When a neutral silver-site vacancy (site 3 of 3) in Ag5 Cu4 (No. 164) (Cu-rich environment, 36 atoms per supercell) is calculated with PBEsol, the formation energy is 1.02 eV.
When Au7 Ge2 In1 (No. 139) is calculated with SOGGA, the mean density of states in a window of roughly ±0.4 eV centred on EF is 0.357 states/eV per atom.
We ran HSE06 on antimony substituting for silicon in ordered ZrGe1.5Si0.5N4 (No. 160) (1 out of 4) (remark: doubtful: it includes the strain energy of another functional's geometry) and found that its energy of substitution is 3.87 eV.
When the (001) surface of FeRh2Al8 (Immm) (10.7 Å film) is calculated with HSE06 (remark: not the ground state), the magnetization M is 0.10 μB per atom.
When B substituting for C (site 4 of 4) in Hf3Ta4C7 (R-3m) (14.3% B) is calculated with r2SCAN, the mean density of states in a window of roughly ±0.4 eV centred on EF is 0.240 states/eV per atom.
We ran r2SCAN on scandium substituting for zinc in Ga1 In1 O4 Zn1 (No. 160) (1 out of 4) and found that its cell length a is 3.338 Å, its unit-cell parameter c is 25.98 Å, its average distance from the dopant site to its 4 nearest neighbors is 2.011 Å and its relative change in mean atomic volume is 2.530 %.
We ran r2SCAN+D4 on a neutral gallium-on-tellurium antisite defect in a sheet of Ga1 Hg1 I1 Te1 (cell size N_atoms = 36) (remark: doubtful) and found that its work function Φ is 5.01 eV.
We ran EAM (force field) on Co2Ag2Cu (R3m) (remark: without LO-TO splitting) and found that its highest optical phonon frequency at Γ is 249 cm⁻¹.
When Mg4TeSeCl4 (C2/m) is calculated with MACE-MPA-0+D3(BJ) (machine-learned potential), the ΔEf is -1.60 eV/atom.
When InSe (gamma-rhombohedral, R3m) is measured, the hole mass is 0.17 m_e (along c, quoted measured value from earlier work). When epsilon-InSe is calculated with optB88-vdW, the mh* (harmonic average over directions) is 0.112 m_e.
When a neutral barium-site vacancy (site 2 of 2) in Ba3 Cr2 Nb1 O9 (No. 164) (cell size N_atoms = 30) is calculated with r2SCAN+rVV10 (remark: doubtful: the cell isn't fully relaxed), the mean density of states in a window of roughly ±0.4 eV centred on EF is 0.392 states/eV per atom, the spin polarization ratio near the Fermi energy is -7.25 %, the cell spin magnetic moment is 1.263 μ_B and the highest spin moment of any atom is 2.359 μ_B.
We ran r2SCAN on a sheet of F2 O6 P2 Zr1 (No. 164) (1-layer slab) and found that its electron affinity is 3.39 eV.
We ran WC on Al3 Ni1 Pt1 (No. 156) (remark: doubtful: it includes the strain energy of another functional's geometry) and found that its ΔEf is -0.80 eV/atom.
When Mg1 Pb1 Sn1 Te4 Zn1 (No. 10) is calculated with r2SCAN, the theoretical bandgap energy is 0.00 eV.
When tungsten substituting for molybdenum in Mo1 Si4 Ti3 (No. 47) (1 out of 4) is calculated with r2SCAN, the mean density of states in a window of roughly ±0.4 eV centred on EF is 0.561 states/eV per atom.
When nickel substituting for palladium (site 1 of 4) in Pd9 Pt1 Zn2 (No. 123) (1 out of 36) is calculated with PBEsol, the energy of substitution is 0.23 eV.
We ran LDA on Ni2 Pd1 Sn4 (No. 12) and found that its mean density of states in a window of roughly ±0.4 eV centred on EF is 0.373 states/eV per atom.
When a neutral niobium-site vacancy (next to 4 Nb and 4 Ru) in Nb3 Ru1 (No. 123) (Ru-rich environment, 32 atoms per supercell) is calculated with HSE06 (remark: doubtful: it includes the strain energy of another functional's geometry), the formation energy is 3.87 eV.
We ran PBEsol on Ca1 La2 Ni2 (No. 65) and found that its lowest Γ-point phonon frequency excluding acoustic modes (imaginary reported as negative) is 56.93 cm⁻¹.
As measured, Ag1 Ga1 O2 (Pna21) has a volume of 13.59 Å³/atom (293 K, diffraction). When Ag1 Ga1 O2 (No. 122) is calculated with HSE06, the volume is 13.7 Å3/atom.
We ran PET-MAD-S 1.6 (machine-learned potential) on Mg2 Sc3 Zr1 (No. 123) and found that its volume is 23.9 Å3/atom.
When Na2 Pt1 S2 (No. 71) is calculated with LDA (remark: doubtful: it includes the strain energy of another functional's geometry), the ΔEf is -0.93 eV/atom.
When silicon substituting for cadmium in Sr2PbO4-type Cd2SnO4 (1 out of 8) is calculated with PBEsol (remark: doubtful), the cell spin magnetic moment is 0.500 μ_B and the highest spin moment of any atom is 0.084 μ_B.
We ran HISS on Y2ZnAl (Fm-3m) and found that its mean density of states in a window of roughly ±0.2 eV centred on EF is 0.431 states/eV per atom and its average Fermi velocity is 5.490 10⁵ m/s.